First-principles data

We ran GGA-PBEsol on TiNb3Ru6Al2 in P-3m1 (remark: doubtful) and found that its electronic density of states near the Fermi level (within about 0.4 eV) is 0.305 states/eV per atom.

We ran PBE+D3(BJ) on I substituting for Se (site 2 of 2) in W3VS4Se4 in P-6m2 (8.33% I) and found that its electronic density of states near the Fermi level (within about 0.4 eV) is 0.252 states/eV per atom, its spin polarisation in the vicinity of the Fermi level is -14.99 %, its net spin magnetization integrated over the cell is 1.541 Bohr magnetons and its largest local spin magnetic moment μ_spin is 0.495 Bohr magnetons.

When P replacing S (P_S) (site 2 of 2) in ordered CdS₀.₄Se₀.₂Te₀.₄ in Cm (1 out of 6) is calculated with GGA-PBEsol, the theoretical gap between the highest occupied and lowest unoccupied levels is 0.000 eV.

When the (010) surface of Ta₂O₅ (tantalum pentoxide) in Cmmm (thickness t = 13.1 Å) is calculated with r2SCAN meta-GGA, the surface energy σ is 0.79 J/m².

We ran GGA-PBE on P replacing S (P_S) (next to 1 Ca and 3 Cd) in ordered Cd₀.₅Hg₀.₅CaS₂ in P3m1 (P doping level: 6.25%) and found that its lattice parameter a is 4.377 Å, its unit-cell edge length c is 13.96 Å, its ⟨dNN⟩ (dopant site, 4-fold coordination) is 2.679 Å and its atomic volume change ΔΩ/Ω0 is 0.329 %.

We ran GGA-PBEsol on CuLiPd₂ in Fm3̄m (remark: doubtful) and found that its electronic density of states near the Fermi level (within about 0.2 eV) is 0.443 states/eV per atom and its ⟨vF⟩ is 2.700 10⁵ m/s.

When the neutral Sc vacancy (V_Sc) (site 3 of 3) in ordered Sc₀.₆In₀.₂Al₀.₂N in Imm2 (30-atom simulation cell, with respect to the elemental phases) is calculated with GGA-PBE, the energy of formation is 8.84 eV.

We ran PBE0@PBE on the (010) surface of Na₂Te (sodium telluride) in Pnma (thickness t = 4.8 Å) and found that its theoretical minimum direct band gap is 3.118 eV.

When ordered In₀.₁₂₅Ga₀.₈₇₅Se in P4̄2m is calculated with DFT-LDA (remark: doubtful: it includes the strain energy of another functional's geometry), the enthalpy of mixing ΔH_mix from the I4/mcm end members InSe and GaSe is 20.40 meV per atom.

When ordered Sc₀.₅Ga₀.₅N in P3m1 is calculated with r2SCAN meta-GGA, the theoretical Eg is 2.56 eV.

When the neutral N vacancy (V_N) in rock salt titanium nitride in Fm3̄m (32-atom supercell) is calculated with DFT-LDA, the electronic density of states near the Fermi level (within about 0.4 eV) is 0.410 states/eV per atom.

We ran rev-vdW-DF2 on the (100) surface of orthorhombic iridium monosilicide (thickness t = 5.5 Å) and found that its electronic density of states near the Fermi level (within about 0.2 eV) is 0.944 states/eV per atom.

We ran DFT-LDA on ordered Na₀.₅Li₀.₅Ta₀.₅Nb₀.₅O₃ in R3 (remark: doubtful: it includes the strain energy of another functional's geometry) and found that its enthalpy of mixing ΔH_mix from the R3 end members Li₂TaNbO₆ and Na₂TaNbO₆ is 17.17 meV per atom.

When a (101̄0)-cut slab of Ti (titanium) (thickness of about 13 Å, with substitution of the outermost Ti by Nb) is calculated with DFT-LDA, the WF is 4.32 eV.

We ran GGA-PBEsol on a (112̄0)-cut slab of BPTa₂ (thickness: approx. 8 Å, indexing: ordered cell, substitution: Al for outermost B) and found that its WF is 4.74 eV.

When InGa3Al2N6 in P3m1 is calculated with GGA-PBE, the theoretical widest DOS gap near the Fermi level EF is 0.902 eV and the theoretical gap between the highest occupied and lowest unoccupied levels is 0.902 eV.

When InTe (indium monotelluride) in P6̄m2 is calculated with PBE+D3(BJ), the lattice parameter a is 4.321 Å, the unit-cell edge length c is 17.31 Å, the mass density is 5.753 g/cm3, the mean nearest-neighbour distance is 2.823 Å and the avg. interlayer spacing is 8.656 Å. When InTe (I4/mcm) is measured, the density is 6.29 g/cm³ (298 K).

We ran PBE0@PBE on LaO₈Ta₂Y in P2 and found that its theoretical widest DOS gap near the Fermi level EF is 6.574 eV and its theoretical gap between the highest occupied and lowest unoccupied levels is 6.574 eV.

We ran GGA-PBE on GeS (germanium monosulfide) in R3m (with -3% equibiaxial strain applied parallel to (0001)) (remark: doubtful) and found that its unit-cell edge length c is 10.57 Å.

We ran GGA-PBEsol on the neutral In vacancy (V_In) (site 3 of 3) in Au₂In₃Sn in R3m (24-atom simulation cell, with respect to the elemental phases) and found that its energy of formation is 0.93 eV.

We ran r2SCAN+rVV10 on the (0001) surface of α-quartz germanium dioxide in P3₁21 (thickness t = 7.7 Å) and found that its electron affinity (EA) is 5.63 eV.

We ran SCAN on a neutral Cs vacancy in Cs2CuF6 in Fm-3m (36-atom cell) (remark: doubtful) and found that its electronic density of states near the Fermi level (within about 0.4 eV) is 0.307 states/eV per atom and its spin polarisation in the vicinity of the Fermi level is 97.99 %.

We ran r2SCAN meta-GGA on the (001) surface of Sn (tin) in Cmce (thickness t = 9.7 Å) (remark: doubtful: it includes the strain energy of another functional's geometry) and found that its surface energy σ is 0.28 J/m². In experiments on Sn (I41/amd), the mean surface energy is 0.685 J/m² (at the melting point).

When the (100) surface of ordered AgIn₀.₅Al₀.₅Se₂ in I4̄ (thickness t = 15.0 Å) is calculated with PBE+D3(BJ), the VBM depth below vacuum is 5.74 eV.

When ordered Sn₀.₂Si₀.₈C in P3m1 is calculated with GGA-PBE, the lattice parameter a is 3.197 Å and the unit-cell edge length c is 13.16 Å.

When a neutral Ge-on-Si antisite (next to 1 Ge and 3 Si) in GeSi3 in P3m1 (under -1.5% of biaxial strain in the (0001) plane, 36-atom cell) is calculated with GGA-PBE, the mean outward NN displacement Δr around the defect is 0.042 Å and the maximum host-atom displacement is 0.048 Å.

We ran GGA-PBE on the (100) surface of B₈CrMn in C2/m (thickness t = 8.1 Å) and found that its WF is 5.38 eV.

We ran PBE+D3 on Ga2TeSe in R3m and found that its theoretical minimum direct band gap is 0.357 eV. As measured, GaTe0.5Se0.5 (alloy, monoclinic, C2/m) has a band gap of 1.8 eV (nanostructure, photoluminescence).

We ran BLYP on the (010) surface of MgV2O6 in C2/m (6.9 Å film) and found that its theoretical Eg is 2.75 eV.

We ran optB88-vdW on the neutral W vacancy (V_W) in Se₄TaW in P6̄m2 (24-atom supercell) and found that its electronic density of states near the Fermi level (within about 0.4 eV) is 0.668 states/eV per atom.

When the (112̄0) surface of FeNi in P6̄m2 (thickness t = 8.6 Å) is calculated with DFT-LDA, the WF is 4.65 eV.

When the (010) surface of ZrS₂ (zirconium disulfide) in P2₁/c (thickness t = 6.3 Å) is calculated with PBE0@PBE, the theoretical minimum direct band gap is 2.748 eV.